GaAl2 in P-3m1, No. 164
functional: r²SCAN
DOS near E_F (about ±0.2 eV): 0.360 states/eV per atom
mean magnitude of the group velocity on the Fermi surface: 14.17 10⁵ m/s

Rb3SbSe4 in I-42m
functional: PW91
remark: doubtful: it includes the strain energy of another functional's geometry
formation energy: -0.8 eV/atom

In3P2As in Cm, No. 8, Cm order with 44% unlike pairs
functional: r²SCAN
D_calc: 5.003 g/cm^3
mean distance to the closest neighbouring atom: 2.571 Å
a-axis lattice constant: 15.65 Å
lattice parameter b: 4.216 Å
lattice parameter c: 10.06 Å
angle β between the conventional lattice vectors a and c: 105.7 °

TaNbO5 in P21/m, No. 11, +0.75% shear strain between [001] and [010]
functional: GGA-PBEsol
conduction-band effective mass: 0.56 mₑ

La2Mn3Ir3Ge4 in P2/m, No. 10
functional: GGA-PBEsol
shortest bond length from Ge to its first coordination sphere: 2.446 Å
longest Ge bond length in the first coordination shell: 2.539 Å

Co2HfV2 in I4/mmm, No. 139
functional: GGA-PBEsol
D_calc: 9.370 g/cm^3
mean distance to the closest neighbouring atom: 2.395 Å
a-axis lattice constant: 3.797 Å
lattice parameter c: 9.793 Å
avg. NN distance at the V site (5 neighbors): 2.296 Å

Y2CrMnO6 in P-6m2, +2.4% biaxial strain in the (10-10) plane, other dimensions held
functional: GGA-PBE
mean distance to the closest neighbouring atom: 2.042 Å
shortest bond length from Y to its first coordination sphere: 2.296 Å
longest Y bond length in the first coordination shell: 2.329 Å

PtNiGeSi in Pmc21, No. 26, -1% biaxial strain in the (001) plane
functional: vdW-DF-C09
DOS near E_F (about ±0.2 eV): 0.244 states/eV per atom

HfTiIr2Si4 in Pm, No. 6
functional: PET-MAD-S 1.6 (machine-learned potential)
V/N: 15 Å³ per atom

Zn4GeSi3P8 in P-4
functional: GGA-PBE
V/N: 20 Å³ per atom

Mg2TiGeO6 in R3, No. 146, at 20 GPa
functional: r²SCAN
conduction-band effective mass: 1.84 mₑ

WMoN2 in P-6m2, No. 187, -2% biaxial strain in the (0001) plane
functional: PET-MAD-S 1.6 (machine-learned potential)
strain energy: 14.28 meV/atom
average in-plane stress (tensile positive): -12.20 GPa

Cs2PbF6 in Fm-3m, No. 225
functional: GGA-PBE
D_calc: 4.564 g/cm^3
mean distance to the closest neighbouring atom: 2.387 Å
a-axis lattice constant: 9.489 Å
avg. NN distance at the Pb site (6 neighbors): 2.108 Å

CdHgS2 in R3m, No. 160, +1% uniaxial strain along [11-20], other dimensions held
functional: PBE+D3(BJ)
remark: doubtful: the gap is so narrow that the bands may be crossed or inverted
calculated bandgap energy: 0.1 eV

TaSi5C5Sn in P3, No. 143, +3% uniaxial strain along [11-20], other dimensions held
functional: GGA-PBE
DOS near E_F (about ±0.4 eV): 0.231 states/eV per atom
strain energy: 9.096 meV/atom
σ (uniaxial, tension positive): 7.688 GPa

K2TeBrF6 in Fm-3m, at 1 GPa
functional: r²SCAN
a-axis lattice constant: 9.635 Å
D_calc: 2.968 g/cm^3
mean distance to the closest neighbouring atom: 2.368 Å
shortest bond length from K to its first coordination sphere: 3.431 Å
longest K bond length in the first coordination shell: 3.431 Å
volume change: -5.271 %

SiPH6F, sheet
functional: r²SCAN
conduction-band effective mass: 0.49 mₑ

Ti in Im-3m
functional: r²SCAN+D3(BJ)
V/N: 17 Å³ per atom
observed: volume 17.68 Å³/atom (298 K, diffraction)

Sn5Si7 in P3m1, No. 156, -0.8% biaxial strain in the (10-10) plane
functional: GGA-PBE
lattice parameter c: 20.64 Å
D_calc: 4.161 g/cm^3
mean distance to the closest neighbouring atom: 2.497 Å
shortest bond length from Sn to its first coordination sphere: 2.584 Å
longest Sn bond length in the first coordination shell: 2.849 Å
lattice strain perpendicular to the (10-10) planes: 0.738 %

Mo4S3Se3Te2 in P3m1, No. 156
functional: PBE+D3(BJ)
V/N: 20 Å³ per atom

V2SbAsS6 in Cm, No. 8
functional: PBE+D3(BJ)
formation energy: -0.5 eV/atom

rutile VO2
functional: GGA-PBE
a-axis lattice constant: 4.600 Å
lattice parameter c: 2.852 Å
D_calc: 4.564 g/cm^3
mean distance to the closest neighbouring atom: 1.931 Å
observed: a = 4.53, c = 2.869 Å (rutile, tetragonal high-temperature phase), density 4.65 g/cm³ (C4 (rutile type))

Tl9Sb2AsS9 in P3m1, +3% biaxial strain in the (11-20) plane, other dimensions held
functional: GGA-PBE
calculated E_g^dir: 1.657 eV

AgNiAsBr in R3m, No. 160, at 6 GPa
functional: GGA-PBE
V/N: 19 Å³ per atom

ScTaMo2 in P2/m, No. 10, +2% biaxial strain in the (001) plane
functional: PET-OMAD-S (machine-learned potential)
V/N: 17 Å³ per atom

CdSnAl4O8 in C2/m
functional: SevenNet-l3i5 (machine-learned potential)
V/N: 11 Å³ per atom

ScInN2 in R-3m
functional: GGA-PBEsol
elastic tensor component C13: 98.38 GPa
elastic tensor component C33: 350.1 GPa
elastic tensor component C44: 86.95 GPa

Ni2Bi3 in P-3m1, No. 164
functional: PET-OMat-S (machine-learned potential)
lowest Γ-point phonon frequency excluding acoustic modes (imaginary reported as negative): 55.65 cm^-1

WMoS2Te2 in P-6m2, No. 187, at 6 GPa
functional: MACE-MPA-0+D3(BJ) (machine-learned potential)
remark: without LO-TO splitting
highest phonon wavenumber at q = 0 (without LO–TO splitting): 426 cm^-1

SnSi4C5 in I-4m2, No. 119, +3.38% shear strain between [110] and [001]
functional: GFN1-xTB (tight binding)
conduction-band effective mass: 0.45 mₑ

Fe3Co2 in C2/m, No. 12, +2% biaxial strain in the (010) plane
functional: PET-OMat-S (machine-learned potential)
strain energy: 6.729 meV/atom
average in-plane stress (tensile positive): 4.604 GPa

ZnInAlO4 in Imma, No. 74
functional: GGA-PBE
conduction-band effective mass: 0.24 mₑ